First-principles data

PdPt$_{3}$ (I4/mmm, no. 139)
functional: DFT (r2SCAN)
remark: without LO-TO splitting
highest phonon wavenumber at q = 0 (without LO–TO splitting): 201 cm-1

weberite-type La$_{3}$TaO$_{7}$, +1% uniaxial strain along [100]
functional: DFT (r2SCAN)
remark: without LO-TO splitting
highest phonon wavenumber at q = 0 (without LO–TO splitting): 847 cm-1

VS$_{2}$ (R3m, no. 160), -2.4% uniaxial strain along [1-100]
functional: HSE06+D3(BJ)
remark: without LO-TO splitting
highest phonon wavenumber at q = 0 (without LO–TO splitting): 490 cm-1
measured: unstrained VS2 (P-3m1): highest zone-centre phonon = 390 cm⁻¹ (powder, 5 K, far-infrared absorption in a CsI pellet)

KNa$_{2}$Au$_{3}$P$_{2}$ (R-3m, no. 166), +3% shear strain between [1-100] and [0001]
functional: hybrid DFT (HSE06)
remark: without LO-TO splitting
highest phonon wavenumber at q = 0 (without LO–TO splitting): 360 cm-1

ordered PbS$_{0.25}$Se$_{0.5}$Te$_{0.25}$ (R3m, no. 160), at 4 GPa
functional: hybrid DFT (HSE06)
remark: without LO-TO splitting
highest phonon wavenumber at q = 0 (without LO–TO splitting): 217 cm-1

BaAg$_{2}$P$_{4}$ (Fddd, no. 70)
functional: DFT-PBEsol
remark: without LO-TO splitting
highest phonon wavenumber at q = 0 (without LO–TO splitting): 432 cm-1

Al4AgRhY2 (Amm2, orthorhombic)
functional: DFT-PBEsol
remark: without LO-TO splitting
highest phonon wavenumber at q = 0 (without LO–TO splitting): 364 cm-1

RhPt$_{2}$Sn (P4/mmm, no. 123), +2.4% uniaxial strain along [110], other dimensions held
functional: DFT (r2SCAN)
remark: without LO-TO splitting
highest phonon wavenumber at q = 0 (without LO–TO splitting): 189 cm-1

ordered In$_{0.2}$Al$_{0.8}$Sb (Imm2, no. 44)
functional: PET-OMat-S (machine-learned potential)
remark: without LO-TO splitting
highest phonon wavenumber at q = 0 (without LO–TO splitting): 308 cm-1

PbTi4O9 (C2)
functional: MACE-MPA-0 (machine-learned potential)
remark: without LO-TO splitting
highest phonon wavenumber at q = 0 (without LO–TO splitting): 791 cm-1

BaWF$_{6}$ (Fm-3m, no. 225), +2% uniaxial strain along [001]
functional: DFT-PBEsol
remark: without LO-TO splitting
highest phonon wavenumber at q = 0 (without LO–TO splitting): 618 cm-1

Ga$_{5}$AlP$_{6}$ (P3m1, no. 156)
functional: DFT-PBEsol
remark: without LO-TO splitting
highest phonon wavenumber at q = 0 (without LO–TO splitting): 450 cm-1

cubic GaN
functional: PBEsol+D3(BJ)
remark: without LO-TO splitting
highest phonon wavenumber at q = 0 (without LO–TO splitting): 551 cm-1
measured: highest zone-centre phonon = 552 cm⁻¹

AgCuAl$_{2}$O$_{4}$ (P-6m2, no. 187), -2.4% biaxial strain in the (0001) plane
functional: LDA+U
remark: without LO-TO splitting
highest phonon wavenumber at q = 0 (without LO–TO splitting): 863 cm-1

Sc$_{2}$Pd$_{2}$LiAu (Amm2, no. 38)
functional: DFT (r2SCAN)
remark: without LO-TO splitting
highest phonon wavenumber at q = 0 (without LO–TO splitting): 414 cm-1

CClF$_{3}$ (Cmc2$_{1}$, no. 36), at 8 GPa
functional: r2SCAN+D3(BJ)
remark: without LO-TO splitting
highest phonon wavenumber at q = 0 (without LO–TO splitting): 1175 cm-1

K$_{2}$BaSnI$_{6}$ (R3, no. 146), +1.6% uniaxial strain along [11-20]
functional: hybrid DFT (HSE06)
remark: without LO-TO splitting
highest phonon wavenumber at q = 0 (without LO–TO splitting): 105 cm-1

RhPdZnAl (P4mm), at 12 GPa
functional: DFT (LDA)
remark: without LO-TO splitting
highest phonon wavenumber at q = 0 (without LO–TO splitting): 370 cm-1

ordered Hf$_{0.5}$Zr$_{0.5}$Ni$_{2}$B$_{2}$ (Cmmm, no. 65), +3.6% shear strain between [001] and [010]
functional: DFT (r2SCAN)
remark: without LO-TO splitting
highest phonon wavenumber at q = 0 (without LO–TO splitting): 697 cm-1

ordered Hg$_{0.5}$Zn$_{0.5}$Se (R3m, no. 160)
functional: Stillinger-Weber (force field)
remark: without LO-TO splitting
highest phonon wavenumber at q = 0 (without LO–TO splitting): 321 cm-1

NbPt$_{2}$ (Fd-3m, no. 227)
functional: hybrid DFT (HSE06)
remark: without LO-TO splitting
highest phonon wavenumber at q = 0 (without LO–TO splitting): 306 cm-1

ZnBiInS4 (Imma)
functional: DFT-PBEsol
remark: without LO-TO splitting
highest phonon wavenumber at q = 0 (without LO–TO splitting): 334 cm-1

BaPbF$_{6}$ (R-3, no. 148), +6.75% shear strain between [1-100] and [0001]
functional: DFT-PBEsol
remark: without LO-TO splitting
highest phonon wavenumber at q = 0 (without LO–TO splitting): 499 cm-1

NaAlSbH (P6$_{3}$mc, no. 186)
functional: DFT-PBEsol
remark: without LO-TO splitting
highest phonon wavenumber at q = 0 (without LO–TO splitting): 1608 cm-1

matlockite-type BaFCl (P4/nmm)
functional: HSE12s
remark: without LO-TO splitting
highest phonon wavenumber at q = 0 (without LO–TO splitting): 284 cm-1

Sr2Zn2BiSbF2 (P4mm), on the lattice of Ba2Zn2BiSbF2
functional: DFT (r2SCAN)
remark: without LO-TO splitting
highest phonon wavenumber at q = 0 (without LO–TO splitting): 221 cm-1

MgHgBeS3 (Imm2), -1.5% biaxial strain in the (001) plane
functional: DFT-PBEsol
remark: without LO-TO splitting
highest phonon wavenumber at q = 0 (without LO–TO splitting): 540 cm-1

ScCo$_{3}$B$_{2}$ (P6/mmm, no. 191), +3% uniaxial strain along [11-20]
functional: DFT (r2SCAN)
remark: without LO-TO splitting
highest phonon wavenumber at q = 0 (without LO–TO splitting): 667 cm-1

BaCa3Ge8 (R32)
functional: DFT (r2SCAN)
remark: without LO-TO splitting
highest phonon wavenumber at q = 0 (without LO–TO splitting): 248 cm-1

SrHfSe$_{3}$ (P-1, no. 2), on the lattice of BaHfSe3
functional: DFT-PBEsol
remark: without LO-TO splitting
highest phonon wavenumber at q = 0 (without LO–TO splitting): 222 cm-1

A15 Nb$_{3}$Bi
functional: DFT-PBEsol
remark: without LO-TO splitting
highest phonon wavenumber at q = 0 (without LO–TO splitting): 224 cm-1

K$_{4}$PdP$_{2}$S$_{8}$ (P-1, no. 2)
functional: MACE-MPA-0+D3(BJ) (machine-learned potential)
remark: without LO-TO splitting
highest phonon wavenumber at q = 0 (without LO–TO splitting): 562 cm-1